Formula	Symmetry	Theory	Result	experimental value
orthorhombic magnesium germanium nitride	Pna2₁	r2SCAN, averaged at 300 K, over all directions	⟨mh*⟩ 1.09 m₀	-
rhombohedral cadmium titanate	-	HSE	computed bandgap 4.66 eV	CdTiO3 (R-3): band gap 4.03 eV (film, 174.85 nm, UV-Vis transmission)
hexagonal Cr₃GaC₂	P6₃/mmc	r²SCAN	maximum atomic magnetic moment μ_max 1.86 μ_B; spontaneous magnetization 0.41 T; absolute DOS spin polarization at EF 13 %; energy of the lowest non-ferromagnetic order relative to the ferromagnetic state -37 meV per magnetic atom	-
cubic zirconium monosilicide	Fm-3m	r²SCAN	magnetization M 0.00 μ_B/atom	-
hexagonal ThFe₅	P6/mmm	r²SCAN	cell volume per atom 15.3 A^3/atom	volume 15.34 Å³/atom (diffraction)
ThSi2	P6/mmm	RPBE	H adsorption energy (RPBE) 0.11 eV; Cl adsorption energy (RPBE) -1.47 eV	-
tetragonal Rh₂MnSb	-	r²SCAN	modulus of rigidity 75 GPa; Young's modulus of elasticity 198 GPa	-
monoclinic zirconium molybdate	C2/c	HSEsol	magnetization M 0.00 μ_B/atom	-